DFT results

Within DFT (r2SCAN), LiCo14Ni6 (space group P-3m1) is found to have a volume per atom of 10.7 Å³/atom.

NOTi4 (space group I4_1md) was studied in r²SCAN+rVV10, where its volume per atom equals 12.2 Å³/atom.

Ba2GePd (space group P2_1/m) was studied in DFT (PBEsol), where its volume per atom equals 30.7 Å³/atom.

Within DFT (r2SCAN), MoAs2 (molybdenum diarsenide) (space group C2/m) is found to have a volume per atom of 17.0 Å³/atom. In the lab, MoAs2 (C2) shows a volume of 16.77 Å³/atom (diffraction).